- WMoSe4 (space group P-6m2): optB88-vdW calculated bandgap 0.94 eV; vs expt.: Mo0.5W0.5Se2 (monolayer, P63/mmc): optical gap 1.65 eV (monolayer, 12 K, photoluminescence)
- NbWSe2Te2 (space group #187), -1.5% uniaxial strain along [11-20]: r2SCAN meta-GGA calculated bandgap 0.00 eV
- Ti2Pt2SiGe (space group P-4m2): mBJ calculated bandgap 1.06 eV
- Hf2S3O (space group P21), -2.4% biaxial strain in the (100) plane, other dimensions held: HSE06@PBE calculated bandgap 2.14 eV
- Ga2SeS, 2D slab: HSE06@PBE calculated bandgap 3.18 eV
- CdSn5O6 (space group #8): HSE06@PBE calculated bandgap 1.02 eV
- Ba4Nb2O9 (space group #176), +2.4% biaxial strain in the (0001) plane: PBE0 calculated bandgap 5.91 eV
- InGaAl2S5O (space group P1), +1.5% biaxial strain in the (001) plane: r2SCAN meta-GGA calculated bandgap 1.70 eV
- HfSTe (space group P3m1): r2SCAN meta-GGA calculated bandgap 0.00 eV
- HgZnSe2 (space group #160), +2% biaxial strain in the (0001) plane: DFT-LDA calculated bandgap 0.00 eV
- ZrSn3S3Se5 (space group #156), on the lattice of TiSn3S3Se5: rev-vdW-DF2 calculated bandgap 0.33 eV
- face-centered cubic silver, at 1.5 GPa: SCC-DFTB (tight binding) calculated bandgap 0.00 eV; vs expt.: Ag (Fm-3m) at ambient pressure: band gap 0 eV (a metal, no gap)
- hafnium disulfide (HfS2), 2D slab: DFT (PBEsol) calculated bandgap 1.11 eV
- wurtzite CdS (space group P63mc): HSE06@PBE calculated bandgap 1.99 eV; vs expt.: band gap 2.42 eV (hexagonal)
- Heusler LiPd2Ge (space group #225): DFT (PBEsol) calculated bandgap 0.00 eV; vs expt.: band gap 0 eV (a metal, no gap)
- LiPdSi2 (space group Cmcm), on the lattice of LiNiSi2: DFT (PBEsol) calculated bandgap 0.00 eV
- CdZnSn2Sb4 (space group #5): DFT-LDA calculated bandgap 0.00 eV
- Ga4AlP2Sb3 (space group R3m), on the lattice of Ga4AlAs2Sb3: r2SCAN meta-GGA calculated bandgap 0.00 eV
- Hf2Nb2Mo2C5 (space group Cm), +1.6% biaxial strain in the (001) plane, other dimensions held: DFT-LDA calculated bandgap 0.00 eV
- GaBPAs (space group #160): r2SCAN+rVV10 calculated bandgap 0.20 eV
- TaNbC2 (space group #174), -2.4% biaxial strain in the (0001) plane: DFT-LDA calculated bandgap 0.00 eV
- β-bismuth monoiodide (space group #12), +1.5% uniaxial strain along [100]: HSE06@PBE calculated bandgap 1.25 eV; vs expt.: unstrained BiI (C2/m): band gap 0.09 eV (ARPES)
- LiLaPbP2 (space group Pmmm), -2.25% biaxial strain in the (001) plane: DFT (PBE) calculated bandgap 0.00 eV
- wurtzite aluminum arsenide: GW (G₀W₀@PBE) calculated bandgap 2.39 eV; vs expt.: AlAs (F-43m): band gap 2.17 eV (298 K)